First-principles data

According to PET-OMat-S (machine-learned potential), YRu$_2$Li$_3$ (P6/mmm) has a lowest optical phonon at the zone centre (negative if imaginary) of 55.65 cm⁻¹. According to LDA, WTi$_2$Mo$_2$C$_5$ (R3m) has a density of states within about 0.2 eV of the Fermi level of 0.484 states/eV per atom. According to r2SCAN+SOC, Ru$_3$Si (Fm$\bar{3}$m) has a density of states within about 0.2 eV of the Fermi level of 0.924 states/eV per atom, a largest spin moment on one atom of 1.690 μB and a largest orbital moment on one atom, in size of 0.064 μB. At the HISS level, Co3RuAg6Cu6 (Pm) (+1% uniaxial strain along [100], other dimensions held) shows a magnetic moment of 0.50 μB per atom. At the HSE06+BSE level, BaMg$_2$P$_2$O$_8$ (P$\bar{3}$) (-3% biaxial strain in the (0001) plane) shows a binding energy of the lowest direct exciton of 1.172 eV, an energy of the lowest bright exciton of 5.637 eV and a refractive index at 589 nm with excitons of 1.634. At the PBEsol+D3 level, orthorhombic tridymite (SiO$_2$) (C222$_1$) shows a volume of 13.3 Å³ per atom. Experimentally, SiO2 (C2221) has a volume of 15.08 Å³/atom (diffraction). At the HSE06 level, NbIr$_2$Al (Fm$\bar{3}$m) shows a density of states within about 0.2 eV of the Fermi level of 0.941 states/eV per atom. At the PBEsol level, LaCuO3 (Pm-3m) shows a lattice constant a of 3.821 Å, a density of 7.457 g/cm³ and a mean distance to the nearest neighbour of 2.069 Å. According to r2SCAN, Y$_3$NiCd$_2$ (P$\bar{3}$m1) has a formation energy of -0.33 eV per atom. At the DSH level, Na$_2$TlAsO$_4$ (I$\bar{4}$2m) shows a calculated smallest direct gap of 5.835 eV. According to PBEsol, Hf4Zr2CoBi2 (Amm2) has an elastic Debye temperature of 285.8 K. According to PBEsol, NbNi$_2$ (P6$_3$/mmc) has a volume of 12.5 Å³ per atom. According to PBEsol+SOC, inverse Heusler Mn2CoGe (F-43m) (-1.5% biaxial strain in the (001) plane) has a magnetic moment of 0.75 μB per atom. Experiment gives unstrained Mn2CoGe (F-43m) a saturation moment per atom of 0.7475 μB (polycrystal, 5 K, SQUID). According to AM05, CoNi (Pm-3m) (remark: doubtful: it includes the strain energy of another functional's geometry) has a formation energy of 0.17 eV per atom. At the PBEsol level, AlB2-type MgB$_2$ (remark: without LO-TO splitting) shows a highest zone-center phonon of 692 cm⁻¹. At the HSE06 level, WSn2S6 (R-3) (remark: doubtful: it includes the strain energy of another functional's geometry) shows a formation energy of -0.40 eV per atom.